Compound	Symmetry	System	Method	Remark	Highest-frequency Γ mode without LO–TO splitting [cm^-1]	measured
CSn<sub>7</sub>	Pm	strained +1.8% in shear between [001] and [010]	SevenNet-l3i5 (machine-learned potential)	without LO-TO splitting	387	-
Mg<sub>4</sub>S<sub>3</sub>Te	R3m	-	PET-OMAD-S (machine-learned potential)	without LO-TO splitting	374	-
HfTiN2	Pmma	-	PBEsol	without LO-TO splitting	732	-
RbKLi2Se2	P4mm	-	PBEsol+D3(BJ)-ATM	without LO-TO splitting	382	-
fluorite-type NiSi<sub>2</sub>	-	-	vdW-DF3-opt2	without LO-TO splitting	323	-
IrNi<sub>2</sub>PdSi<sub>2</sub>	P4mm	-	HSE06	without LO-TO splitting	448	-
As<sub>2</sub>NiSrTi	I-4m2	-	PET-OMat-S (machine-learned potential)	without LO-TO splitting	303	-
Ge<sub>2</sub>S<sub>2</sub>SeSn	P3m1	-	PET-OMat-S (machine-learned potential)	without LO-TO splitting	251	-
Ag2CdSnS4	I-42m	-	PBEsol	without LO-TO splitting	328	-
H<sub>2</sub>NNa	P-42<sub>1</sub>m	-1% (001) biaxial strain	rVV10	without LO-TO splitting	3267	unstrained H2NNa (Fddd): highest zone-centre phonon 3261 cm⁻¹ (powder, 295 K, Raman spectroscopy)
Al<sub>4</sub>AsP<sub>3</sub>	P3m1	-	HSE06	without LO-TO splitting	466	-
Al<sub>5</sub>AsInSb<sub>5</sub>	P3m1	-	HSE06	without LO-TO splitting	363	-
CdMg<sub>2</sub>O<sub>4</sub>Zn	P3m1	-	PET-OMat-S (machine-learned potential)	without LO-TO splitting	604	-
Ir<sub>2</sub>YZn	R3m	-	HSE06	without LO-TO splitting	226	-
CsCuO	Cmcm	-	r2SCAN	without LO-TO splitting	631	-
Ni3Zn	P4/mmm	-	PBEsol	without LO-TO splitting	287	-
CoI<sub>3</sub>	R-3	P = 6 GPa	rVV10	without LO-TO splitting	238	-
GaIn<sub>3</sub>Sb<sub>4</sub>	Amm2	-	r2SCAN	without LO-TO splitting	194	-
MnCo4Cd2In	Pmmm	-	SevenNet-l3i5 (machine-learned potential)	doubtful: it relaxed to a cell whose proportions differ from the given one's by over 8%; without LO-TO splitting	235	-
Al<sub>3</sub>InN<sub>4</sub>	Amm2	-	r2SCAN	without LO-TO splitting	752	-
CsGe<sub>2</sub>KPd	P-6m2	-	LDA	without LO-TO splitting	402	-
HgSnF6	R-3	-	PET-MAD-S 1.6 (machine-learned potential)	without LO-TO splitting	580	-
AgCd<sub>2</sub>Nb	P4/mmm	-	HSE06	without LO-TO splitting	180	-
Ag<sub>2</sub>MgSr<sub>3</sub>	P4/mmm	-	PET-MAD-S 1.6 (machine-learned potential)	without LO-TO splitting	164	-